Calculated properties

Compound; Symmetry; Method; Remark; Volume [Å^3/atom]; expt.
Cr4FeIr4; Imm2; r2SCAN meta-GGA; doubtful: two programs disagree under PBEsol; 12.6; -
Y6RuGa2; P-62m, No. 189; DFT (PBEsol); -; 24.7; -
RbY2TlS4; P-6m2, No. 187; MACE-MPA-0 (machine-learned potential); -; 27.3; -
Nb6Mo5Pt; Immm, No. 71; DFT (PBEsol); -; 16.3; -
Cd2Zn8Se7STe2; C2, No. 5; r2SCAN meta-GGA; -; 24.6; -
rock-salt SnTe; Fm-3m, No. 225; DFT (PBEsol); -; 30.9; volume 31.45 Å³/atom (diffraction)
HfWO5; P1, No. 1; PET-OMat-S (machine-learned potential); doubtful; 14.3; -
W3Al8; C2/m, No. 12; r2SCAN+SOC; -; 14.9; -
MgBeC; F-43m, No. 216; HSE06 hybrid DFT; -; 9.8; -
TaNb2Mo2W6; Cm, No. 8; r2SCAN meta-GGA; -; 16.3; -
CdSn5Se6; C2/m, No. 12; PET-OMat-S (machine-learned potential); -; 27.3; -
Ru4Ni; Immm, No. 71; DFT (PBEsol); -; 12.8; -
RuIn2; P4/mmm, No. 123; r2SCAN+SOC; -; 21.0; -
NbIr5Ga4; P4/mmm, No. 123; DFT (PBEsol); -; 14.1; -
C40 NbSi2; -; SevenNet-0 (machine-learned potential); -; 14.8; volume 14.60 Å³/atom (diffraction)
Y4HfN5; I4/m; r2SCAN meta-GGA; -; 13.9; -
Ba4Pd8As4BiSb3; Amm2, No. 38; PET-OMat-S (machine-learned potential); -; 23.8; -
Ag2HgGeSeTe3; Cm, No. 8; PET-MAD-S 1.6 (machine-learned potential); -; 30.8; -
LiCuHPS4; P1; PET-OMAD-S (machine-learned potential); -; 17.1; -
CdZn4Se4Te; I-4m2; PET-OMAD-S (machine-learned potential); -; 24.6; -
NaYTl2Cl6; R-3, No. 148; r2SCAN meta-GGA; -; 29.2; -
In2Ga4Te5Se; Cm, No. 8; r2SCAN+D3(BJ); -; 31.3; -
K4LiCuAsSb; Cm, No. 8; PET-OMat-S (machine-learned potential); -; 32.1; -
Nb4V3MoCr16; P-43m, No. 215; PET-OMat-S (machine-learned potential); -; 13.4; -
CaTiS3; I4/mcm, No. 140; HSE06 hybrid DFT; -; 20.0; -
LiYI4; P2/m, No. 10; r2SCAN+D3(BJ); -; 37.0; -
Ta3W2C5; Immm; PET-OMAD-S (machine-learned potential); -; 10.7; -
MgScRhPt; F-43m, No. 216; r2SCAN meta-GGA; -; 16.0; -
La2ZnCd2Ga2; Cm; DFT (PBEsol); -; 22.7; -
BaVF6; R-3m, No. 166; r2SCAN meta-GGA; -; 14.0; -
Ta2Co3Au2; R-3m; DFT (PBEsol); -; 14.5; -
Ca6VO8; Fm-3m; DFT (PBEsol); -; 13.5; -